Computed values

[HSEsol] Mg4ZnHgAs4 (space group P3m1), 2 + 2 superlattice: calculated energy band gap = 0.5 eV
[AM05] Y3GaC (space group Pm-3m): calculated energy band gap = 0.0 eV
[r2SCAN0] RbCu2Cl2I (space group No. 11): calculated energy band gap = 4.5 eV
[HSE06+D3] SiP (silicon phosphide), ultrathin sheet, bilayer, parallel stacking, P over P: calculated energy band gap = 1.8 eV
[HSE06 hybrid DFT] Cu10InPb (space group No. 47): calculated energy band gap = 0.0 eV
[HSE06 hybrid DFT] YbNi2As2 (space group No. 139): calculated energy band gap = 0.0 eV
[HSE06 hybrid DFT] In2S (indium(I) sulfide) (space group No. 166): calculated energy band gap = 0.0 eV
[vdW-DF-C09] IrSi2 (space group No. 12): calculated energy band gap = 0.0 eV
[DFT (PBEsol)] Sr4CdInSi2 (space group No. 25), m/n superlattice, m = 1, n = 1: calculated energy band gap = 0.0 eV
[BEEF-vdW] bcc chromium: calculated energy band gap = 0.0 eV [lab value: band gap 0 eV (a metal, no gap)]
[PBEsol+DMFT] CrMoCN (space group P-3m1): calculated energy band gap = 0.0 eV
[HSE06 hybrid DFT] ordered Mg0.5Cd0.5At2 (space group No. 17), m/n superlattice, m = 4, n = 4: calculated energy band gap = 2.9 eV